{"formula": "NiIr3Si2", "sg": "I-42d, tetragonal", "xc": "r2SCAN-L", "DOS near E_F (about ±0.4 eV) [states/eV per atom]": 0.595}
{"formula": "Co3Ni5", "sg": "P4/mmm", "xc": "EAM (force field)", "volume per atom [Å³ per atom]": 11.0}
{"formula": "HgO", "sg": "P3221", "case": "+1% uniaxial strain along [11-20]", "xc": "r2SCAN+D3(BJ)", "E_strained − E_unstrained [meV per atom]": 0.153, "longitudinal stress in uniaxial tension (+) or compression (−) [GPa]": 0.430}
{"formula": "ZnIn2Se4", "sg": "P-42m", "xc": "DFT-HSE06", "formation energy from the elements [eV per atom]": -0.73}
{"formula": "Al4CuTa5", "sg": "P4/mmm, tetragonal", "xc": "DFT-PBEsol", "volume per atom [Å³ per atom]": 16.0}
{"formula": "Si5Ge4Sn", "sg": "Imm2", "case": "+2.4% uniaxial strain along [001]", "xc": "GFN1-xTB (tight binding)", "E_strained − E_unstrained [meV per atom]": 3.062, "longitudinal stress in uniaxial tension (+) or compression (−) [GPa]": 1.767}
{"formula": "Pb2Hg3Rb2S8", "sg": "P-1, triclinic", "xc": "PET-MAD-S 1.6 (machine-learned potential)", "lowest optical-branch frequency at the BZ center (negative for an imaginary mode) [cm⁻¹]": 25.36}
{"formula": "ZnNi5", "sg": "Cmmm", "xc": "PBEsol+DMFT", "largest persistent d-electron local moment in the paramagnet [μB]": 0.252, "largest instantaneous d-shell magnetic moment [μB]": 1.012, "quasiparticle mass enhancement": 2.056}
{"formula": "Ta2FeZn", "sg": "P4/mmm", "xc": "DFT (LDA)", "B_0 [GPa]": 226}
{"formula": "Cu2Tl2SiGeSe8", "sg": "C2", "case": "on the lattice of Cu2In2SiGeSe8", "xc": "DFT-HSE06", "calculated smallest direct gap [eV]": 1.243}
{"formula": "NaScTe2", "sg": "R-3m", "xc": "DFT-PBEsol", "hole effective mass (harmonic mean over directions) [m₀]": 0.257}
{"formula": "TiTaNiGe5", "sg": "P4/mmm", "xc": "DFT-PBEsol", "volume per atom [Å³ per atom]": 15.3}
{"formula": "CoHf2", "sg": "I4/mcm, tetragonal", "xc": "PET-OMat-S (machine-learned potential)", "G_H [GPa]": 28.11, "E_Hill [GPa]": 78.75, "elastic modulus C11 [GPa]": 187.5, "elastic modulus C12 [GPa]": 150.6, "elastic modulus C13 [GPa]": 87.73, "elastic modulus C33 [GPa]": 180.1}
{"formula": "TaZrTiSe6", "sg": "P3m1, trigonal", "case": "+3% equibiaxial strain in (0001)", "xc": "DFT-HSE06", "calculated VBM–CBM gap [eV]": 0.00}
{"formula": "HgKRbSb", "sg": "F-43m, cubic", "xc": "DFT-PBEsol", "volume per atom [Å³ per atom]": 32.4}
{"formula": "In6CoLa", "sg": "P4/mmm, tetragonal", "xc": "PET-OMat-S (machine-learned potential)", "remark": "without LO-TO splitting", "ω_max(Γ) [cm⁻¹]": 191}
{"formula": "L12 Pd3Ti", "lab value": "volume 13.94 Å³/atom (diffraction)", "xc": "DFT (LDA)", "volume per atom [Å³ per atom]": 14.1}
{"formula": "ordered PbZnSe0.5Te1.5", "sg": "P-4m2, tetragonal", "case": "6 GPa", "xc": "DFT-r2SCAN", "optical reflectivity at a wavelength of 589 nm [%]": 39.67, "index of refraction at 589 nm": 3.989, "Im(ñ) at 589 nm": 1.247, "index of refraction at 193 nm": 1.404, "Im(ñ) at 193 nm": 2.010}
{"formula": "SrAsP", "sg": "Pna21, orthorhombic", "xc": "DFT-r2SCAN", "volume per atom [Å³ per atom]": 29.4}
{"formula": "cadmium ferrite", "sg": "Imma, orthorhombic", "xc": "DFT-PBEsol", "net spin moment [μB per atom]": 0.01}
{"formula": "Pt4MgCa2Ge3", "sg": "P-4m2, tetragonal", "case": "-1% equibiaxial strain in (110)", "xc": "AM05", "calculated VBM–CBM gap [eV]": 0.00}
{"formula": "KCO2H", "sg": "Cmcm, orthorhombic", "case": "+2% equibiaxial strain in (100)", "xc": "DFT-r2SCAN", "volume per atom [Å³ per atom]": 14.0}
{"formula": "CH4N2Se", "sg": "Pmc21, orthorhombic", "case": "[100]–[001] shear strain: +5.4%", "xc": "r2SCAN+D3(BJ)", "electron band mass [m₀]": 2.12}
{"formula": "ZrIrCo", "sg": "Imma", "case": "-1.5% biaxial strain in the (010) plane", "xc": "PBEsol+DMFT", "calculated VBM–CBM gap [eV]": 0.00}